1. Al₂BiLaO₆ in I4̄2m, no. 121: LAK calculated smallest direct gap 3.386 eV
2. AlGaN₂ in P3m1, no. 156, ε_biax = +1% in the (0001) plane, all other strains zero: DFT-PBEsol calculated smallest direct gap 2.636 eV
3. S in P3₁21, no. 152, (0001)-plane biaxial strain: +2.25%: revPBE+D3 calculated smallest direct gap 2.150 eV
4. Ta2O5 in Pmm2, at 10 GPa: HSE06@PBE calculated smallest direct gap 4.511 eV [expt.: Ta2O5 (Amm2) at ambient pressure: band gap 4.0 eV (powder, diffuse reflectance)]
5. GeHf₂O₆ in C2, no. 5: mBJ calculated smallest direct gap 6.230 eV
6. Ga2PAs in Cm: vdW-DF calculated smallest direct gap 0.857 eV [expt.: GaP0.5As0.5 (alloy, F-43m): smallest direct gap 2.04 eV (polycrystal, 1e+17 carriers per cm³, 300 K, electroreflectance)]
7. wurtzite GaP: DFT (LDA) calculated smallest direct gap 1.196 eV [expt.: GaP (wurtzite, P63mc): band gap 2.13 eV (nanostructure, 4 K)]
8. Sn₂ZnMgO₆ in R3, no. 146: PBE+D3(BJ) calculated smallest direct gap 2.139 eV
9. GeSi3O8 in Immm, -1.5% uniaxial strain along [010]: hybrid DFT (HSE06) calculated smallest direct gap 6.049 eV
10. rutile-type ZnF₂: GW (G0W0 from PBE) calculated smallest direct gap 6.976 eV [expt.: band gap 7.0 eV]
11. Ge₄SSe₃ in Pm, no. 6, (001)-plane biaxial strain: -2.4%: GW (G0W0 from PBE) calculated smallest direct gap 0.859 eV
12. Zn6SSe5 in P3m1: HSE06+D3(BJ) calculated smallest direct gap 2.365 eV
13. CdHgBr2I2 in P-4m2: GW (G0W0 from PBE) calculated smallest direct gap 2.380 eV
14. Sc2InAlN4 in P4/mmm: hybrid DFT (HSE06) calculated smallest direct gap 1.986 eV
15. Ge₂SbScS₅ in P3m1, no. 156: LDA (VWN) calculated smallest direct gap 0.793 eV
16. CaSrZr2O6 in Cmmm: PBE0@PBE calculated smallest direct gap 5.990 eV
17. HfZrO4 in Pc: HSE06@PBE calculated smallest direct gap 5.840 eV
18. 1T-SnSe2 in P-3m1, +2% uniaxial strain along [1-100], other dimensions held: PBE+D3 calculated smallest direct gap 0.792 eV [expt.: unstrained SnSe2 (P-3m1): smallest direct gap 1.62 eV (optical measurement)]
19. LiSbO₃ in R3̄, no. 148, (112̄0)-plane biaxial strain: -3%: DFT-PBE calculated smallest direct gap 3.030 eV
20. zinc-blende InP: DFT-PBE calculated smallest direct gap 0.421 eV [expt.: band gap 1.35 eV (cubic (-43m))]
21. MoSe₂, two-dimensional (2D) nanosheet, -0.5% uniaxial strain along the shortest lattice vector: HSE03 calculated smallest direct gap 1.767 eV
22. Al₂GaAs₂Sb in P3m1, no. 156: HSE03 calculated smallest direct gap 0.689 eV
23. Nb₂Pd₃Se₈ in Pbam, no. 55: HSE06@PBE calculated smallest direct gap 1.074 eV
24. ZnSiN₂ in P3m1, no. 156, ε_[0001] = -1%, uniaxial: DFT-PBE calculated smallest direct gap 0.633 eV